{"formula": "C14 YOs₂", "sg": "P6₃/mmc", "xc": "PBE", "a-axis length [angstrom]": 5.316, "unit-cell edge length c [angstrom]": 8.878, "lab value": "a = 5.307, c = 8.786 Å (MgZn2 type (C14))"}
{"formula": "Ti2CS", "sg": "P63/mmc", "xc": "optB86b-vdW", "V/N [Å³ per atom]": 12.3, "lab value": "volume = 12.49 Å³/atom (diffraction)"}
{"formula": "Li2MoO3(TeO3)", "sg": "P21/c", "case": "on the r2SCAN structure", "xc": "r2SCAN0", "calculated bandgap energy [eV]": 5.22}
{"formula": "CsHoZnTe₃", "sg": "Cmcm", "xc": "SCAN", "enthalpy of formation [eV atom⁻¹]": -1.22}